First-principles data

DFT-PBEsol gives zinc-blende InSb (space group F-43m) (remark: without LO-TO splitting) a highest phonon wavenumber at q = 0 (without LO–TO splitting) of 175 cm⁻¹. In the lab, InSb (F-43m) shows a highest zone-centre phonon of 179.6 cm⁻¹ (zincblende, 300 K, polarized micro-Raman).